First-principles data

[PBE+D3(BJ)] TaSSe, isolated sheet, bilayer, 0° twist, Se atop S: lattice parameter a = 3.370 Å, ⟨dNN⟩ = 2.512 Å, distance between the outermost atomic planes = 9.908 Å, spacing d between monolayer centers in the bilayer = 6.659 Å
[GGA-PBEsol] alpha-tungstia in P4/nmm: lattice parameter a = 5.332 Å, unit-cell edge length c = 3.924 Å, density = 6.903 g cm⁻³, ⟨dNN⟩ = 1.834 Å, avg. distance from W to its 6 NNs = 1.921 Å; vs measured: a = 5.25, c = 3.915 Å (tetragonal, above 700 °C); WO3 (P21/c): density 7.16 g/cm³ (specific gravity)
[r²SCAN] Ag2CuIn in Pmm2: lattice parameter a = 3.088 Å, unit-cell parameter b = 4.609 Å, unit-cell edge length c = 4.811 Å, density = 9.558 g cm⁻³, ⟨dNN⟩ = 2.823 Å, avg. distance from Ag to its 12 NNs = 2.900 Å
[PBE+D3(BJ)] zinc thioindate, isolated sheet, parallel-stacked bilayer with S directly above non-interfacial S: lattice parameter a = 3.878 Å, ⟨dNN⟩ = 2.439 Å, distance between the outermost atomic planes = 21.72 Å, spacing d between monolayer centers in the bilayer = 12.24 Å
[PBE+D3(BJ)] GaSe, sheet, two layers, turned 180°, Se over a hollow: lattice parameter a = 3.773 Å, ⟨dNN⟩ = 2.462 Å, distance between the outermost atomic planes = 12.72 Å, spacing d between monolayer centers in the bilayer = 7.910 Å
[GGA-PBEsol] calcium dihydride in Fm-3m: lattice parameter a = 5.363 Å, density = 1.812 g cm⁻³, ⟨dNN⟩ = 2.322 Å, avg. distance from Ca to its 8 NNs = 2.322 Å; vs measured: CaH2 (Pnma): density 1.9 g/cm³ (298 K)
[GGA-PBE] ScVGe2 in Pmn2_1: lattice parameter a = 3.740 Å, unit-cell parameter b = 6.907 Å, unit-cell edge length c = 5.203 Å, density = 5.958 g cm⁻³, ⟨dNN⟩ = 2.593 Å, avg. distance from Ge to its 9 NNs = 2.702 Å
[r2SCAN+rVV10] iron dibromide, isolated sheet, bilayer, 0° twist, Br atop Fe: lattice parameter a = 3.700 Å, ⟨dNN⟩ = 2.605 Å, distance between the outermost atomic planes = 9.253 Å, spacing d between monolayer centers in the bilayer = 6.272 Å
[GGA-PBE] ZnCNi3 in Pm-3m: lattice parameter a = 3.774 Å, density = 7.832 g cm⁻³, ⟨dNN⟩ = 2.043 Å, avg. distance from Ni to its 2 NNs = 1.887 Å
[GGA-PBEsol] ZrTaCN in P4/mmm: lattice parameter a = 3.168 Å, unit-cell edge length c = 4.529 Å, density = 10.90 g cm⁻³, ⟨dNN⟩ = 2.240 Å, avg. distance from N to its 6 NNs = 2.248 Å
[PBE+D3(BJ)] ordered GaSe0.5S0.5, isolated sheet, bilayer, 0° twist, S atop Se: lattice parameter a = 3.677 Å, ⟨dNN⟩ = 2.409 Å, distance between the outermost atomic planes = 13.17 Å, spacing d between monolayer centers in the bilayer = 8.443 Å
[GGA-PBE] In2GaAlAs4 in Pm: lattice parameter a = 6.940 Å, unit-cell parameter b = 4.210 Å, unit-cell edge length c = 7.276 Å, density = 4.890 g cm⁻³, ⟨dNN⟩ = 2.536 Å, conventional unit-cell parameter β = 90.01 °
[PBE+D3(BJ)] WSe2, sheet, two layers, parallel, Se over W: lattice parameter a = 3.282 Å, ⟨dNN⟩ = 2.535 Å, distance between the outermost atomic planes = 9.773 Å, spacing d between monolayer centers in the bilayer = 6.403 Å
[PBE+D3(BJ)] BiSbSe2Te, isolated sheet, bilayer, 0° twist, Se atop Te: lattice parameter a = 4.155 Å, ⟨dNN⟩ = 2.903 Å, distance between the outermost atomic planes = 16.86 Å, spacing d between monolayer centers in the bilayer = 9.639 Å
[PBE+D3(BJ)] indium(II) sulfide, isolated sheet, bilayer, 0° twist, S atop In: lattice parameter a = 3.880 Å, ⟨dNN⟩ = 2.537 Å, distance between the outermost atomic planes = 13.24 Å, spacing d between monolayer centers in the bilayer = 8.053 Å
[PBE+D3(BJ)] Ce2TeI2, isolated sheet, double layer, interlayer rotation 180°, I–I eclipsed across the interface: lattice parameter a = 4.346 Å, ⟨dNN⟩ = 3.146 Å, distance between the outermost atomic planes = 19.34 Å, spacing d between monolayer centers in the bilayer = 11.67 Å
[GGA-PBEsol] cubic perovskite barium metatitanate: lattice parameter a = 3.984 Å, density = 6.122 g cm⁻³, ⟨dNN⟩ = 2.157 Å, avg. distance from Ba to its 12 NNs = 2.817 Å; vs measured: a = 3.98 Å (E2_1 (perovskite type)), density 6 g/cm³ (cubic perovskite)
[rev-vdW-DF2] PbBr2, sheet, two layers, turned 180°, Br over Pb: lattice parameter a = 4.402 Å, ⟨dNN⟩ = 3.057 Å, distance between the outermost atomic planes = 9.732 Å, spacing d between monolayer centers in the bilayer = 6.331 Å
[GGA-PBE] MnSO4 in Cmcm: lattice parameter a = 5.337 Å, unit-cell parameter b = 8.200 Å, unit-cell edge length c = 6.947 Å, density = 3.299 g cm⁻³, ⟨dNN⟩ = 1.594 Å, avg. distance from Mn to its 6 NNs = 2.221 Å; vs measured: a = 5.267, b = 8.046, c = 6.848 Å (diffraction, on the paper's own axes), density 3.47 g/cm³ (α, X-ray density, from lattice constants)
[r2SCAN+D3(BJ)] SnSTe, isolated sheet, 2L, θ = 180°, Te atop S: lattice parameter a = 3.868 Å, ⟨dNN⟩ = 2.726 Å, distance between the outermost atomic planes = 10.36 Å, spacing d between monolayer centers in the bilayer = 7.113 Å
[PBE+D3(BJ)] BiSbTe3, isolated sheet, double layer, interlayer rotation 180°, Te–Te eclipsed across the interface: lattice parameter a = 4.285 Å, ⟨dNN⟩ = 3.051 Å, distance between the outermost atomic planes = 18.77 Å, spacing d between monolayer centers in the bilayer = 11.26 Å
[r2SCAN+D3(BJ)] BiSbSe3, isolated sheet, bilayer, one layer rotated by 180°, Se over deeper-lying Se: lattice parameter a = 4.073 Å, ⟨dNN⟩ = 2.855 Å, distance between the outermost atomic planes = 16.74 Å, spacing d between monolayer centers in the bilayer = 9.807 Å
[PBE+D3(BJ)] tantalum disulphide, isolated sheet, 2L, parallel orientation, S eclipsing S: lattice parameter a = 3.307 Å, ⟨dNN⟩ = 2.469 Å, distance between the outermost atomic planes = 9.625 Å, spacing d between monolayer centers in the bilayer = 6.486 Å
[GGA-PBE] ordered Zr0.5Ti0.5Si in Pmn2_1: lattice parameter a = 3.728 Å, unit-cell parameter b = 6.772 Å, unit-cell edge length c = 5.184 Å, density = 4.956 g cm⁻³, ⟨dNN⟩ = 2.545 Å, avg. distance from Si to its 9 NNs = 2.655 Å